Relaxed structures from a DFT study of Re on Zr's site in ZrO2 (P21/c)

They can include metastable forms and reference structures, such as a clean host or a free molecule. Learned potentials proposed many of the starting structures, and made any amorphous part.

A periodic cell (O48ReZr23, charge -3), relaxed in r2SCAN with forces of up to 0.58 eV/Å left:
72
Lattice="6.0144 -5.2253 -5.2696 6.0144 5.2253 -5.2696 3.4302 0 10.5104" pbc="T T T"
O 8.507 0.822 -7.042
Zr 10.318 -0.208 -6.787
Zr 7.35 -2.888 -6.381
Zr 7.341 2.444 -6.372
O 9.086 -1.78 -6.112
O 10.853 1.281 -5.326
O 6.215 3.923 -5.28
O 6.289 -1.258 -5.179
O 11.384 -1.291 -5.16
O 8.065 -3.499 -4.478
O 8.054 1.824 -4.407
Zr 9.777 -2.414 -4.188
Zr 9.838 2.88 -4.175
Zr 6.918 0.226 -3.761
Zr 12.09 0.253 -3.799
O 8.671 -0.822 -3.503
Re 7.152 -4.769 -3.126
O 5.358 1.394 -2.775
O 5.223 -3.859 -2.669
O 10.466 1.359 -2.743
O 5.85 -1.314 -2.574
O 10.973 -1.332 -2.546
O 5.914 3.913 -2.529
O 2.536 0.845 -1.863
O 7.635 0.79 -1.792
O 12.783 0.843 -1.836
Zr 4.266 -0.229 -1.574
Zr 9.429 -0.21 -1.555
Zr 14.576 -0.197 -1.563
O 7.234 -4.724 -1.057
Zr 6.502 -2.837 -1.104
Zr 6.508 2.402 -1.13
O 3.11 -1.782 -0.891
O 8.298 -1.832 -0.894
O 8.338 3.323 -0.942
O 4.929 1.262 -0.155
O 10.081 1.253 -0.126
O 5.421 -1.248 0.053
O 10.572 -1.249 0.098
O 12.41 1.741 0.796
O 7.23 1.791 0.808
O 7.158 -3.291 0.988
Zr 9.005 2.846 1.046
Zr 8.988 -2.399 1.082
Zr 6.049 0.225 1.501
Zr 11.245 0.233 1.522
O 2.743 -0.735 1.635
O 7.855 -0.776 1.731
O 7.819 4.396 1.729
O 12.963 -0.879 1.807
O 9.669 -3.903 2.434
O 4.517 1.366 2.481
O 9.657 1.37 2.485
O 10.115 -1.368 2.716
O 5.012 -1.33 2.704
O 10.139 3.892 2.681
O 6.835 0.892 3.412
Zr 3.165 -0.127 3.581
Zr 8.554 -0.219 3.696
Zr 5.615 -2.8 4.124
Zr 5.623 2.391 4.134
O 7.36 -1.718 4.389
O 7.314 3.526 4.407
O 9.096 -3.852 4.973
O 4.046 1.286 5.103
O 9.202 1.251 5.109
O 4.585 -1.3 5.384
O 6.414 1.748 6.028
Zr 8.198 -2.45 6.324
Zr 8.181 2.913 6.302
Zr 5.234 0.205 6.707
O 6.976 -0.874 7.004

A periodic cell (O48ReZr23, charge -2, atomic moments summing to 1 μB), relaxed in r2SCAN with forces of up to 0.27 eV/Å left:
72
Lattice="6.0144 -5.2253 -5.2696 6.0144 5.2253 -5.2696 3.4302 0 10.5104" pbc="T T T"
O 8.521 0.839 -7.051
Zr 10.285 -0.215 -6.784
Zr 7.331 -2.88 -6.381
Zr 7.34 2.453 -6.372
O 9.079 -1.778 -6.097
O 10.858 1.279 -5.347
O 6.222 3.932 -5.276
O 11.381 -1.289 -5.164
O 6.279 -1.25 -5.18
O 8.04 -3.494 -4.432
O 8.066 1.811 -4.412
Zr 9.795 -2.404 -4.178
Zr 9.845 2.846 -4.18
Zr 6.913 0.228 -3.757
Zr 12.096 0.244 -3.793
O 8.667 -0.829 -3.5
Re 7.141 -4.823 -3.188
O 10.467 1.347 -2.752
O 5.359 1.405 -2.767
O 5.309 -3.867 -2.712
O 5.846 -1.327 -2.571
O 10.974 -1.342 -2.553
O 5.926 3.938 -2.524
O 7.632 0.789 -1.787
O 12.784 0.845 -1.839
O 2.528 0.853 -1.841
Zr 4.263 -0.221 -1.571
Zr 9.423 -0.213 -1.555
Zr 14.578 -0.193 -1.562
O 7.282 -4.715 -1.117
Zr 6.496 -2.833 -1.099
Zr 6.51 2.402 -1.122
O 3.111 -1.773 -0.878
O 8.293 -1.847 -0.906
O 8.34 3.33 -0.945
O 4.915 1.257 -0.138
O 10.08 1.256 -0.13
O 5.418 -1.256 0.062
O 10.564 -1.25 0.093
O 7.228 1.797 0.807
O 12.402 1.752 0.797
O 7.157 -3.306 0.966
Zr 9.008 2.846 1.048
Zr 8.985 -2.396 1.082
Zr 6.059 0.226 1.501
Zr 11.239 0.231 1.516
O 2.709 -0.787 1.691
O 7.853 -0.778 1.726
O 7.821 4.395 1.728
O 12.964 -0.875 1.813
O 9.666 -3.892 2.437
O 4.498 1.354 2.489
O 9.66 1.37 2.486
O 10.117 -1.362 2.717
O 5.001 -1.337 2.701
O 10.141 3.896 2.678
O 6.83 0.892 3.409
Zr 3.226 -0.142 3.616
Zr 8.555 -0.209 3.696
Zr 5.615 -2.805 4.121
Zr 5.63 2.395 4.139
O 7.354 -1.714 4.386
O 7.319 3.529 4.409
O 9.094 -3.846 4.977
O 4.049 1.283 5.105
O 9.204 1.261 5.111
O 4.575 -1.281 5.369
O 6.412 1.755 6.033
Zr 8.169 -2.428 6.307
Zr 8.18 2.914 6.299
Zr 5.231 0.214 6.716
O 6.97 -0.86 7.01

A periodic cell (O48ReZr23, charge -2, atomic moments summing to 1 μB), relaxed in r2SCAN with forces of up to 0.16 eV/Å left:
72
Lattice="6.0144 -5.2253 -5.2696 6.0144 5.2253 -5.2696 3.4302 0 10.5104" pbc="T T T"
O 8.477 0.819 -7.061
Zr 10.258 -0.229 -6.811
Zr 7.306 -2.889 -6.362
Zr 7.335 2.418 -6.378
O 9.053 -1.783 -6.093
O 10.882 1.24 -5.387
O 11.379 -1.284 -5.163
O 6.243 -1.242 -5.174
O 6.258 4.044 -5.139
O 8.068 1.752 -4.456
O 8.031 -3.519 -4.399
Zr 9.762 -2.42 -4.19
Zr 9.869 2.781 -4.211
Zr 6.892 0.228 -3.769
Zr 12.059 0.206 -3.753
O 8.634 -0.853 -3.488
O 10.453 1.312 -2.752
O 5.316 1.355 -2.775
O 5.265 -3.908 -2.748
O 5.802 -1.342 -2.572
O 10.947 -1.375 -2.539
O 5.851 3.847 -2.485
O 2.476 0.832 -1.839
O 7.622 0.81 -1.816
O 12.762 0.832 -1.822
Zr 4.199 -0.224 -1.58
O 7.494 -4.359 -1.513
Zr 9.387 -0.238 -1.548
Zr 14.555 -0.189 -1.536
Zr 6.391 -2.766 -1.116
Zr 6.461 2.351 -1.11
O 3.126 -1.846 -0.939
O 8.207 -1.777 -0.868
O 8.227 3.389 -0.886
O 4.882 1.246 -0.143
O 10.031 1.239 -0.132
O 5.398 -1.253 0.06
O 10.532 -1.278 0.091
O 7.206 1.746 0.811
O 12.361 1.728 0.805
O 7.141 -3.397 0.892
Zr 8.945 -2.432 1.062
Zr 8.961 2.838 1.066
Zr 6.026 0.2 1.509
Zr 11.187 0.207 1.511
O 2.734 -0.925 1.559
O 12.921 -0.894 1.802
O 7.804 -0.838 1.759
O 7.778 4.366 1.766
Re 1.055 0.149 1.911
O 9.628 -3.919 2.428
O 4.442 1.325 2.47
O 9.621 1.348 2.485
O 5.014 -1.381 2.691
O 10.084 -1.383 2.719
O 10.098 3.876 2.72
O 6.794 0.877 3.41
Zr 3.172 -0.238 3.476
Zr 8.523 -0.231 3.699
Zr 5.585 -2.822 4.141
Zr 5.595 2.36 4.146
O 7.307 -1.714 4.408
O 7.35 3.487 4.417
O 9.043 -3.806 4.945
O 4.035 1.251 5.091
O 9.179 1.287 5.103
O 4.527 -1.323 5.375
O 6.38 1.742 6.043
Zr 8.126 -2.451 6.314
Zr 8.139 2.889 6.311
Zr 5.178 0.197 6.698
O 6.928 -0.866 7.001

A periodic cell (O48ReZr23, charge -2, atomic moments summing to 1 μB), relaxed in r2SCAN with forces of up to 0.14 eV/Å left:
72
Lattice="6.0144 -5.2253 -5.2696 6.0144 5.2253 -5.2696 3.4302 0 10.5104" pbc="T T T"
O 8.453 0.815 -7.042
Zr 10.264 -0.226 -6.807
Zr 7.335 -2.881 -6.353
Zr 7.325 2.423 -6.366
O 9.077 -1.795 -6.085
O 10.898 1.253 -5.378
O 6.273 -1.252 -5.181
O 11.413 -1.277 -5.171
O 6.218 3.98 -5.206
O 8.05 -3.474 -4.379
O 8.062 1.792 -4.435
Zr 9.778 -2.429 -4.182
Zr 9.81 2.868 -4.188
Zr 6.911 0.224 -3.761
Zr 12.047 0.219 -3.764
O 8.664 -0.826 -3.494
Re 6.916 -4.875 -3.295
O 5.339 1.373 -2.767
O 10.472 1.354 -2.762
O 5.026 -3.858 -2.741
O 5.848 -1.331 -2.574
O 10.956 -1.358 -2.54
O 5.873 3.885 -2.527
O 12.805 0.85 -1.851
O 2.525 0.85 -1.833
O 7.647 0.852 -1.823
O 7.881 -4.291 -1.633
Zr 4.263 -0.243 -1.562
Zr 14.588 -0.204 -1.557
Zr 9.384 -0.234 -1.548
Zr 6.454 -2.921 -1.219
Zr 6.482 2.393 -1.123
O 3.071 -1.762 -0.857
O 8.211 -1.746 -0.857
O 8.241 3.458 -0.859
O 4.916 1.257 -0.144
O 10.042 1.253 -0.138
O 5.392 -1.27 0.059
O 10.545 -1.277 0.094
O 7.21 -3.485 0.81
O 7.242 1.741 0.79
O 12.36 1.726 0.777
Zr 8.952 -2.419 1.049
Zr 8.971 2.837 1.072
Zr 6.064 0.205 1.475
Zr 11.202 0.209 1.519
O 7.809 -0.865 1.762
O 12.916 -0.908 1.807
O 2.678 -0.816 1.8
O 7.783 4.344 1.775
O 9.655 -3.911 2.443
O 4.514 1.327 2.486
O 9.614 1.346 2.483
O 5.04 -1.366 2.696
O 10.097 -1.386 2.72
O 10.13 3.873 2.689
O 6.824 0.874 3.404
Zr 3.473 -0.268 3.702
Zr 8.546 -0.234 3.702
Zr 5.631 -2.868 4.137
Zr 5.643 2.391 4.131
O 7.331 -1.721 4.404
O 7.334 3.512 4.41
O 9.097 -3.859 4.987
O 4.104 1.254 5.123
O 9.188 1.264 5.113
O 4.553 -1.284 5.342
O 6.422 1.734 6.035
Zr 8.155 -2.44 6.304
Zr 8.158 2.894 6.31
Zr 5.239 0.224 6.748
O 6.947 -0.885 7.034

A periodic cell (O48ReZr23, charge -3), relaxed in r2SCAN with forces of up to 0.28 eV/Å left:
72
Lattice="6.0144 -5.2253 -5.2696 6.0144 5.2253 -5.2696 3.4302 0 10.5104" pbc="T T T"
O 8.508 0.856 -7.044
Zr 10.363 -0.207 -6.795
Zr 7.373 -2.882 -6.376
Zr 7.365 2.42 -6.364
O 9.092 -1.76 -6.047
O 10.909 1.268 -5.34
O 6.281 -1.209 -5.171
O 11.407 -1.302 -5.116
O 6.222 4.093 -5.105
O 8.011 -3.542 -4.491
O 8.094 1.783 -4.449
Zr 9.845 2.873 -4.169
Zr 9.717 -2.454 -4.135
Zr 12.058 0.219 -3.764
Zr 6.923 0.255 -3.749
O 8.636 -0.854 -3.439
Re 6.99 -4.904 -3.16
O 5.343 1.347 -2.76
O 10.494 1.373 -2.757
O 5.091 -3.832 -2.731
O 5.871 -1.322 -2.557
O 10.942 -1.333 -2.497
O 5.912 3.818 -2.499
O 8.222 -3.653 -2.052
O 2.561 0.868 -1.865
O 7.7 0.939 -1.862
O 12.834 0.95 -1.9
Zr 4.275 -0.252 -1.553
Zr 9.402 -0.204 -1.516
Zr 14.587 -0.166 -1.519
Zr 6.532 -2.925 -1.235
Zr 6.473 2.37 -1.081
O 3.084 -1.749 -0.839
O 8.182 3.524 -0.769
O 8.16 -1.544 -0.695
O 4.919 1.24 -0.137
O 10.073 1.28 -0.13
O 5.411 -1.287 0.089
O 10.575 -1.26 0.126
O 7.341 -3.635 0.656
O 7.304 1.659 0.773
O 12.401 1.717 0.766
Zr 8.992 -2.398 1.051
Zr 8.976 2.861 1.103
Zr 6.079 0.188 1.504
Zr 11.242 0.229 1.537
O 2.671 -0.823 1.743
O 7.752 -0.991 1.895
O 12.949 -0.9 1.853
O 7.749 4.299 1.858
O 9.686 -3.917 2.417
O 4.626 1.347 2.451
O 9.653 1.343 2.487
O 10.117 -1.36 2.723
O 4.967 -1.312 2.746
O 10.121 3.887 2.749
O 6.91 0.941 3.39
Zr 3.239 -0.158 3.629
Zr 8.567 -0.23 3.726
Zr 5.667 2.387 4.126
Zr 5.613 -2.796 4.151
O 7.284 -1.624 4.485
O 7.333 3.573 4.468
O 9.05 -3.745 4.902
O 4.129 1.293 5.099
O 9.215 1.32 5.12
O 4.515 -1.276 5.393
O 6.457 1.721 6.023
Zr 8.18 -2.418 6.312
Zr 8.18 2.916 6.333
Zr 5.249 0.226 6.724
O 6.939 -0.913 7.069

A periodic cell (O48ReZr23, charge -1, atomic moments summing to 1.9 μB), relaxed in r2SCAN with forces of up to 0.19 eV/Å left:
72
Lattice="6.0144 -5.2253 -5.2696 6.0144 5.2253 -5.2696 3.4302 0 10.5104" pbc="T T T"
O 8.513 0.856 -7.058
Zr 10.252 -0.219 -6.794
Zr 7.315 -2.869 -6.367
Zr 7.36 2.438 -6.371
O 9.062 -1.767 -6.06
O 10.933 1.261 -5.408
O 11.387 -1.276 -5.157
O 6.265 -1.219 -5.158
O 6.281 4.08 -5.12
O 8.108 1.76 -4.454
O 8.027 -3.552 -4.383
Zr 9.777 -2.421 -4.164
Zr 9.887 2.797 -4.199
Zr 12.082 0.21 -3.755
Zr 6.918 0.251 -3.752
O 8.637 -0.868 -3.459
O 5.334 -3.911 -2.769
O 10.487 1.328 -2.765
O 5.343 1.382 -2.758
O 10.965 -1.359 -2.535
O 5.825 -1.329 -2.547
O 5.893 3.894 -2.493
O 2.509 0.865 -1.83
O 7.665 0.868 -1.822
O 12.795 0.857 -1.834
O 7.697 -4.252 -1.675
Zr 4.228 -0.212 -1.56
Zr 9.411 -0.213 -1.542
Zr 14.581 -0.167 -1.538
Zr 6.454 -2.77 -1.126
Zr 6.478 2.371 -1.092
O 3.126 -1.794 -0.89
O 8.212 3.47 -0.853
O 8.216 -1.714 -0.824
O 4.902 1.259 -0.125
O 10.059 1.273 -0.132
O 5.422 -1.255 0.08
O 10.559 -1.255 0.098
O 7.203 -3.435 0.844
O 7.244 1.744 0.804
O 12.383 1.749 0.81
Zr 8.972 -2.397 1.075
Zr 8.979 2.846 1.084
Zr 6.059 0.213 1.517
Zr 11.209 0.227 1.514
O 2.77 -0.898 1.68
O 12.939 -0.885 1.827
O 7.817 -0.847 1.794
Re 1.046 0.129 1.843
O 7.793 4.361 1.789
O 9.66 -3.898 2.429
O 4.476 1.329 2.489
O 9.648 1.358 2.493
O 5.047 -1.359 2.715
O 10.111 -1.36 2.733
O 10.126 3.89 2.721
O 6.829 0.906 3.414
Zr 3.334 -0.24 3.643
Zr 8.548 -0.209 3.719
Zr 5.635 -2.822 4.147
Zr 5.638 2.393 4.144
O 7.321 -1.68 4.437
O 7.38 3.515 4.432
O 9.051 -3.77 4.929
O 4.081 1.273 5.101
O 9.211 1.318 5.118
O 4.514 -1.269 5.345
O 6.411 1.758 6.048
Zr 8.153 -2.428 6.326
Zr 8.153 2.901 6.319
Zr 5.22 0.226 6.726
O 6.944 -0.861 7.03

A periodic cell (O48ReZr23, charge -3), relaxed in r2SCAN with forces of up to 0.34 eV/Å left:
72
Lattice="6.0144 -5.2253 -5.2696 6.0144 5.2253 -5.2696 3.4302 0 10.5104" pbc="T T T"
O 8.476 0.822 -7.038
Zr 10.306 -0.234 -6.776
Zr 7.337 -2.914 -6.371
Zr 7.317 2.411 -6.36
O 9.058 -1.793 -6.044
O 10.884 1.251 -5.34
O 6.26 -1.254 -5.167
O 6.201 3.979 -5.188
O 11.373 -1.323 -5.118
O 7.986 -3.561 -4.482
O 8.064 1.764 -4.447
Zr 9.807 2.86 -4.17
Zr 9.694 -2.483 -4.126
Zr 6.895 0.231 -3.751
Zr 12.03 0.201 -3.767
O 8.61 -0.876 -3.44
Re 6.976 -4.882 -3.121
O 5.321 1.343 -2.76
O 10.467 1.352 -2.761
O 5.062 -3.883 -2.73
O 5.842 -1.344 -2.555
O 10.914 -1.356 -2.499
O 5.883 3.842 -2.509
O 8.245 -3.659 -2.052
O 2.532 0.84 -1.863
O 7.673 0.922 -1.867
O 12.812 0.929 -1.91
Zr 4.249 -0.274 -1.549
Zr 9.373 -0.223 -1.517
Zr 14.561 -0.202 -1.543
Zr 6.522 -2.951 -1.245
Zr 6.447 2.359 -1.092
O 3.052 -1.772 -0.844
O 8.161 3.503 -0.776
O 8.129 -1.558 -0.691
O 4.895 1.226 -0.144
O 10.047 1.263 -0.133
O 5.372 -1.302 0.092
O 10.543 -1.279 0.125
O 7.326 -3.668 0.648
O 7.278 1.64 0.759
O 12.371 1.696 0.771
Zr 8.969 -2.422 1.052
Zr 8.958 2.833 1.089
Zr 6.064 0.165 1.494
Zr 11.217 0.204 1.542
O 2.65 -0.82 1.754
O 7.728 -1.014 1.893
O 12.918 -0.931 1.855
O 7.717 4.265 1.853
O 9.659 -3.944 2.416
O 4.62 1.322 2.447
O 9.624 1.321 2.489
O 10.092 -1.391 2.726
O 4.945 -1.337 2.745
O 10.102 3.863 2.713
O 6.891 0.917 3.391
Zr 3.238 -0.181 3.643
Zr 8.544 -0.263 3.728
Zr 5.593 -2.824 4.146
Zr 5.646 2.366 4.12
O 7.269 -1.664 4.484
O 7.283 3.569 4.473
O 9.028 -3.808 4.918
O 4.113 1.277 5.104
O 9.184 1.268 5.123
O 4.493 -1.288 5.376
O 6.439 1.696 6.02
Zr 8.159 -2.456 6.316
Zr 8.15 2.891 6.324
Zr 5.23 0.2 6.723
O 6.925 -0.932 7.064

A periodic cell (O96ReZr47, charge -3), relaxed in r2SCAN:
144
Lattice="-4.2916 10.4506 -5.2504 -4.2916 -10.4506 -5.2504 -6.8758 0 10.5295" pbc="T T T"
Re -7.47 0.437 -8.366
O -8.695 -1.334 -7.767
O -6.958 -4.419 -7.051
Zr -10.28 -0.212 -6.769
Zr -8.084 -2.833 -6.367
O -7.38 0.496 -6.284
Zr -8.108 2.389 -6.327
O -6.266 -1.914 -6.157
O -6.33 3.407 -6.097
O -4.652 -9.093 -5.491
O -4.532 -3.992 -5.359
O -4.563 1.27 -5.357
O -4.544 6.472 -5.366
O -9.768 1.278 -5.294
O -9.215 -1.298 -5.134
O -7.369 -3.474 -4.42
O -7.363 7.002 -4.418
Zr -5.552 -7.68 -4.15
Zr -10.774 -2.4 -4.15
Zr -5.608 -2.399 -4.166
O -7.463 1.94 -4.223
Zr -5.563 8.127 -4.171
Zr -5.629 2.819 -4.127
Zr -8.514 0.242 -3.778
Zr -8.525 -5.024 -3.726
Zr -3.394 -5.018 -3.731
Zr -3.409 0.192 -3.737
Zr -3.392 5.449 -3.737
Zr -8.526 5.465 -3.73
O -11.943 -0.863 -3.459
O -6.779 -0.835 -3.499
O -6.753 4.448 -3.483
O -6.807 -6.117 -3.449
O -10.122 -3.895 -2.734
O -4.963 -3.875 -2.742
O -10.125 1.341 -2.71
O -4.982 1.337 -2.732
O -4.953 6.599 -2.739
O -5.086 -9.082 -2.644
O -4.476 -6.542 -2.536
O -9.623 -1.353 -2.521
O -4.502 -1.346 -2.489
O -9.64 3.881 -2.498
O -4.485 3.869 -2.509
O -7.795 -4.371 -1.804
O -2.646 -4.376 -1.782
O -12.941 0.839 -1.806
O -7.822 0.81 -1.776
O -2.662 0.857 -1.816
O -7.8 6.076 -1.787
Zr -6.05 -5.459 -1.539
Zr -11.202 -0.23 -1.515
Zr -6.068 -0.223 -1.519
Zr -6.048 5.013 -1.529
Zr -8.986 -2.842 -1.101
Zr -3.818 -2.827 -1.086
Zr -8.983 2.374 -1.094
Zr -3.804 2.379 -1.092
Zr -8.968 7.615 -1.087
O -12.349 -1.804 -0.864
O -7.249 -6.964 -0.807
O -7.23 -1.778 -0.838
O -2.145 -1.699 -0.812
O -7.232 3.462 -0.845
O -2.107 3.496 -0.814
O -7.24 8.692 -0.819
O -10.552 -3.971 -0.101
O -5.4 -3.952 -0.112
O -10.548 1.251 -0.096
O -5.398 1.258 -0.112
O -10.554 6.479 -0.098
O -5.391 6.477 -0.116
O -10.075 -6.498 0.131
O -4.93 -6.466 0.108
O -10.036 -1.279 0.107
O -4.928 -1.265 0.131
O -10.084 3.936 0.136
O -4.922 3.948 0.119
O -8.239 -8.682 0.844
O -8.227 -3.492 0.828
O -13.416 1.716 0.836
O -8.223 1.734 0.828
O -3.073 1.737 0.831
O -8.232 6.958 0.84
O -13.398 -3.452 0.864
Zr -6.478 -7.622 1.12
Zr -6.491 -2.404 1.106
Zr -11.654 -2.348 1.123
Zr -11.711 2.79 1.131
Zr -6.493 2.818 1.1
Zr -4.229 0.211 1.541
Zr -9.428 5.426 1.549
Zr -9.425 -5.003 1.553
Zr -9.436 0.199 1.553
O -12.732 -0.752 1.674
O -7.687 -6.091 1.83
O -7.668 -0.873 1.802
O -2.5 -0.871 1.832
O -7.676 4.349 1.802
O -12.815 4.376 1.826
O -10.999 -3.881 2.537
O -5.829 -3.883 2.52
O -5.821 1.336 2.507
O -10.959 1.352 2.539
O -10.993 6.573 2.538
O -5.346 -1.358 2.744
O -5.353 3.868 2.747
O -10.474 9.102 2.708
O -10.512 -6.594 2.757
O -10.471 -1.347 2.755
O -10.508 3.874 2.776
O -8.67 -4.354 3.473
O -3.515 0.839 3.477
O -8.64 0.868 3.456
O -8.677 6.055 3.474
Zr -12.305 -0.139 3.632
Zr -6.92 -0.229 3.725
Zr -6.937 4.999 3.741
Zr -12.074 -5.467 3.755
Zr -6.944 -5.463 3.751
Zr -12.066 4.997 3.763
Zr -9.864 -8.122 4.188
Zr -9.883 -2.799 4.17
Zr -9.863 2.365 4.178
Zr -4.671 2.383 4.155
Zr -9.854 7.659 4.177
O -8.101 -1.752 4.437
O -8.104 3.458 4.44
O -8.117 -6.997 4.452
O -6.254 1.257 5.129
O -10.972 9.127 5.269
O -10.91 -6.498 5.383
O -5.774 -1.275 5.356
O -10.915 3.955 5.397
O -10.883 -1.322 5.461
O -9.084 -3.483 6.102
O -9.086 1.72 6.086
Zr -7.361 -2.396 6.362
Zr -7.352 2.818 6.362
Zr -5.103 0.209 6.769
O -8.529 -0.876 7.077
O -8.53 4.349 7.061
O -6.673 1.319 7.738
Zr -7.757 -0.213 9.012

A periodic cell (O96ReZr47, charge -2, atomic moments summing to 1 μB), relaxed in r2SCAN:
144
Lattice="-4.2916 10.4506 -5.2504 -4.2916 -10.4506 -5.2504 -6.8758 0 10.5295" pbc="T T T"
Re -7.463 0.385 -8.423
O -8.683 -1.299 -7.761
O -6.955 -4.409 -7.054
Zr -10.313 -0.214 -6.758
Zr -8.086 -2.831 -6.362
O -7.318 0.509 -6.345
Zr -8.113 2.388 -6.323
O -6.267 -1.901 -6.161
O -6.331 3.39 -6.113
O -4.65 -9.085 -5.494
O -4.528 -3.983 -5.366
O -4.553 1.27 -5.37
O -4.54 6.477 -5.369
O -9.761 1.278 -5.315
O -9.219 -1.291 -5.134
O -7.369 -3.468 -4.423
O -7.358 7.004 -4.421
Zr -5.58 -7.663 -4.17
Zr -5.606 -2.398 -4.169
O -7.46 1.921 -4.246
Zr -5.563 8.131 -4.18
Zr -10.776 -2.402 -4.146
Zr -5.631 2.823 -4.134
Zr -8.521 0.236 -3.765
Zr -8.53 -5.02 -3.729
Zr -3.393 -5.016 -3.735
Zr -3.4 0.2 -3.739
Zr -8.524 5.466 -3.732
Zr -3.395 5.45 -3.736
O -6.809 -6.112 -3.452
O -11.946 -0.867 -3.452
O -6.785 -0.837 -3.498
O -6.756 4.44 -3.485
O -4.997 -9.101 -2.694
O -10.12 -3.892 -2.734
O -4.962 -3.879 -2.745
O -10.125 1.342 -2.715
O -4.982 1.341 -2.741
O -4.954 6.618 -2.738
O -4.479 -6.563 -2.539
O -9.625 -1.352 -2.518
O -4.497 -1.347 -2.5
O -9.638 3.882 -2.501
O -4.487 3.876 -2.513
O -7.793 -4.368 -1.806
O -2.647 -4.384 -1.784
O -12.942 0.845 -1.798
O -7.82 0.817 -1.778
O -2.661 0.859 -1.817
O -7.797 6.083 -1.792
Zr -6.05 -5.457 -1.541
Zr -11.203 -0.227 -1.518
Zr -6.064 -0.223 -1.523
Zr -6.051 5.016 -1.53
Zr -8.978 -2.841 -1.103
Zr -3.814 -2.829 -1.089
Zr -8.98 2.378 -1.097
Zr -3.813 2.382 -1.101
Zr -8.973 7.614 -1.092
O -7.245 -6.96 -0.807
O -12.355 -1.79 -0.846
O -7.23 -1.772 -0.835
O -2.135 -1.704 -0.818
O -7.234 3.467 -0.844
O -2.112 3.499 -0.82
O -7.239 8.699 -0.818
O -10.55 -3.965 -0.1
O -5.399 -3.957 -0.112
O -10.555 1.253 -0.092
O -5.4 1.259 -0.116
O -10.551 6.481 -0.1
O -5.393 6.481 -0.114
O -10.071 -6.496 0.125
O -4.92 -6.476 0.106
O -10.046 -1.277 0.114
O -4.924 -1.267 0.126
O -10.084 3.937 0.134
O -4.924 3.95 0.116
O -8.233 -8.69 0.837
O -8.225 -3.492 0.827
O -8.223 1.737 0.825
O -3.076 1.742 0.826
O -8.228 6.96 0.832
O -13.386 -3.462 0.856
O -13.428 1.711 0.868
Zr -6.48 -7.622 1.118
Zr -11.638 -2.384 1.117
Zr -6.487 -2.404 1.106
Zr -11.689 2.804 1.132
Zr -6.491 2.822 1.099
Zr -9.412 -5.012 1.549
Zr -9.42 0.203 1.548
Zr -4.234 0.211 1.533
Zr -9.419 5.433 1.543
O -12.761 -0.813 1.734
O -7.682 -6.099 1.833
O -7.663 -0.87 1.802
O -2.497 -0.868 1.835
O -7.675 4.35 1.802
O -12.816 4.369 1.822
O -10.989 -3.89 2.53
O -5.828 -3.883 2.521
O -10.971 1.341 2.539
O -5.816 1.338 2.507
O -10.992 6.567 2.534
O -5.341 -1.352 2.743
O -5.352 3.873 2.743
O -10.475 9.102 2.711
O -10.508 -6.597 2.756
O -10.473 -1.35 2.754
O -10.504 3.869 2.763
O -8.665 -4.359 3.47
O -8.639 0.869 3.452
O -3.499 0.858 3.464
O -8.671 6.068 3.465
Zr -12.074 -5.461 3.748
Zr -12.241 -0.157 3.665
Zr -6.916 -0.226 3.728
Zr -6.935 5.003 3.735
Zr -6.94 -5.465 3.752
Zr -12.067 4.997 3.757
Zr -9.87 -8.118 4.182
Zr -9.866 -2.807 4.168
Zr -9.85 2.372 4.174
Zr -4.674 2.392 4.153
Zr -9.854 7.657 4.174
O -8.096 -1.751 4.437
O -8.101 3.464 4.438
O -8.121 -6.999 4.464
O -6.25 1.262 5.128
O -10.961 9.141 5.274
O -10.919 -6.493 5.378
O -10.899 -1.296 5.429
O -5.77 -1.273 5.357
O -10.919 3.957 5.39
O -9.085 -3.479 6.1
O -9.084 1.73 6.084
Zr -7.357 -2.393 6.364
Zr -7.35 2.823 6.36
Zr -5.103 0.21 6.77
O -8.528 -0.871 7.074
O -8.531 4.354 7.059
O -6.672 1.322 7.738
Zr -7.756 -0.21 9.011
